First-principles data

DFT (PBEsol) predicts that YVO3 in Pm-3m has an atomic volume of 11 Å3/atom. Experimentally, YVO3 (Pnma) has a volume of 11.14 Å³/atom (diffraction). r2SCAN meta-GGA predicts that tetragonal ordered In0.5Ga0.5Sb in P4/mmm, No. 123 (+2% axial strain in the [110] direction) has a lattice parameter a of 4.219 Å, a density of 6.725 g/cm^3 and a longest Sb–X distance (X = first-shell neighbor) of 3.020 Å. r2SCAN meta-GGA predicts that orthorhombic MoPO4 in Cmcm, No. 63 (under an applied pressure of 15 GPa) (remark: not the ground state) has an atomic volume of 10 Å3/atom. r2SCAN meta-GGA gives Gd3Si7 in Cmmm an atomic volume of 19 Å3/atom. r2SCAN meta-GGA predicts that tetragonal Y2O2Te (yttrium oxytelluride) in I4/mmm, No. 139 (+2% biaxial strain in (110), no Poisson relaxation) (remark: without LO-TO splitting) has a highest optical phonon frequency at Γ of 510 cm-1. r²SCAN+D3(BJ) gives trigonal ordered In0.5Ga0.5S0.5Te0.5 in P3m1, No. 156 an atomic volume of 28 Å3/atom. r2SCAN meta-GGA predicts that face-centered cubic aluminium ([001]–[110] shear strain: +3.38%) has a density of states within about 0.2 eV of the Fermi energy of 0.348 states/eV per atom, a ⟨vF⟩ of 15.38 10⁵ m/s, a strain-induced change in total energy of 3.294 meV atom⁻¹ and a shear component of the stress tensor of 2.271 GPa. rMS-RPBEl gives tetragonal ordered Ba1.5Ca0.5Ti2O5 in I4/mmm, No. 139 (remark: doubtful: it includes the strain energy of another functional's geometry) an E_f of -2.7 eV/atom. DFT (PBEsol) gives Li2HCl in R-3m (remark: without LO-TO splitting) a highest optical phonon frequency at Γ of 752 cm-1. DFT (PBEsol) gives tetragonal Tl2ZnF4 in I4/mmm, No. 139 a conduction-band effective mass of 0.46 m₀. PET-OMAD-S (machine-learned potential) predicts that Sc2Pd4ZnIn in R-3m (+0.75% biaxial strain in the (11-20) plane) has an atomic volume of 16 Å3/atom. OFR2 gives monoclinic Zr4NiPdP2 in Pm, No. 6 a density of states within about 0.2 eV of the Fermi energy of 0.670 states/eV per atom. r2SCAN meta-GGA predicts that trigonal FeSb2O6 in P-31m, No. 162 (P-31m configuration, 33% heteroatomic pairs) has a density of states within about 0.4 eV of the Fermi energy of 0.110 states/eV per atom, an electron spin polarization in an energy window around EF of -38.36 %, a maximum atom-resolved spin moment of 4.016 μ_B and a configurational energy relative to the ordered P-31m structure containing 67% unlike pairs of 45.07 meV atom⁻¹. DFT (PBEsol) gives Cs2LaYO4 in P2/m an E_f of -2.7 eV/atom. r2SCAN meta-GGA gives ilmenite-type ZnSiO3 in R-3 (+3.6% uniaxial strain along [0001], other dimensions held) a strain-induced change in total energy of 10.49 meV atom⁻¹ and a σ_uniaxial (tensile > 0) of 10.15 GPa. LDA+SOC gives tetragonal YbPd2Pt in P4/mmm, No. 123 (under biaxial strain of -1.6% in the (001) plane) a calculated band-gap energy of 0.0 eV. r2SCAN meta-GGA predicts that Hf2MoCo6Al3 in P4/mmm has a magnetic moment of 0.5 μ_B/atom. HSE06 hybrid DFT predicts that CdInAlSe4 in I-4 has an atomic volume of 28 Å3/atom. TPSS predicts that hexagonal Ta2NbN3 in P-6, No. 174 has an atomic volume of 12 Å3/atom. r2SCAN meta-GGA predicts that Mg6LaSc in P4/mmm has a density of states within about 0.2 eV of the Fermi energy of 0.509 states/eV per atom. DFT (PBEsol) predicts that rhombohedral In5GaAlN7 in R3m, No. 160 (-1.5% axial strain in the [0001] direction) has an atomic volume of 11 Å3/atom. PET-OMAD-S (machine-learned potential) gives rhombohedral HfNb3O8 in R-3m, No. 166 (under biaxial strain of -2% in the (0001) plane) an atomic volume of 10 Å3/atom. HSE06 hybrid DFT predicts that tetragonal ordered IrNiGe0.5Si0.5 in P4mm, No. 99 has an atomic volume of 13 Å3/atom. r2SCAN meta-GGA predicts that CaPd4O8 in R-3m has a density of states within about 0.4 eV of the Fermi energy of 0.739 states/eV per atom.